Calculated properties

Nb4CN3 (space group Cmmm) (+1.5% shear, axes [001] and [100]) was studied in MACE-MPA-0 (machine-learned potential), where its strain energy per atom equals 0.179 meV/atom and its shear stress equals 0.807 GPa. WAs2 (space group I4/mmm) was studied in r²SCAN, where its D(E) averaged from about 0.2 eV below to about 0.2 eV above E_F equals 0.615 states/eV per atom and its mean carrier speed at the Fermi energy equals 5.847 10⁵ m/s. SrBiMnO4 (space group C2) was studied in PBE+U, where its maximum site-projected spin moment equals 3.920 μ_B. Within TPSS, TaRu3C4 (space group Cmmm) (remark: doubtful: it includes the strain energy of another functional's geometry) is found to have a heat of formation of 0.47 eV per atom. K2PtC2 (space group P-3m1) was studied in GW (G0W0 from PBE), where its theoretical lowest direct band-gap energy E_dir equals 1.386 eV. A freestanding sheet of ZrSnO4 was studied in DFT-LDA, where its heat of formation equals -2.61 eV per atom. ZrGeO4 (space group P2_1/c) was studied in GGA-PBE, where its hole effective mass m_h* harmonically averaged over directions equals 1.965 m0, its G_Hill equals 99.17 GPa, its Young's modulus (Voigt–Reuss–Hill average) equals 254.3 GPa, its Poisson's ratio ν_H in the Hill approximation equals 0.282 and its polycrystalline longitudinal elastic wave velocity v_l equals 7.671 km s⁻¹. TiPtPd2Si4 (space group Pm) (+2.25% shear, axes [010] and [001]) was studied in PET-OMAD-S (machine-learned potential), where its strain energy per atom equals 1.759 meV/atom and its shear stress equals 1.676 GPa. Within GGA-PBEsol, Ga6N5P (space group Cm) is found to have a volume per atom of 12.6 A^3/atom. Zr3CN2 (space group P-3m1) (+2% biaxial (0001) strain at constant perpendicular cell length) was studied in GGA-PBEsol, where its nearest-neighbor distance averaged over all atoms equals 2.312 Å, its shortest Zr nearest-neighbour distance equals 2.302 Å and its distance from zirconium to the furthest atom in its first coordination sphere equals 2.365 Å. ZnSnAs2 (space group R3m) was studied in WC (remark: doubtful: it includes the strain energy of another functional's geometry), where its energy relative to the I-42d phase equals 32.45 meV/atom. Cu5Sn3 (space group P-6m2) was studied in SevenNet-l3i5 (machine-learned potential), where its lowest Γ-point phonon frequency excluding acoustic modes (imaginary reported as negative) equals -31.76 1/cm. Within PET-OMAD-S (machine-learned potential), half-Heusler ScAuSn is found to have a volume per atom of 22.0 A^3/atom. When it is measured, the volume is 22.04 Å³/atom (diffraction). Within CHGNet 0.3.0 (machine-learned potential), Ti4PtNi3Si4 (space group Pm) (biaxially strained by -2.4% in the (001) plane) is found to have a strain energy per atom of 5.334 meV/atom and a direction-averaged in-plane stress σ_ip (positive for tension) of -2.700 GPa. AgBS2 (space group I-42d) was studied in GGA-PBE, where its volume per atom equals 16.4 A^3/atom. Within GGA-PBE, HfGeSi4N8 (space group Pm) is found to have a theoretical energy band gap of 2.90 eV.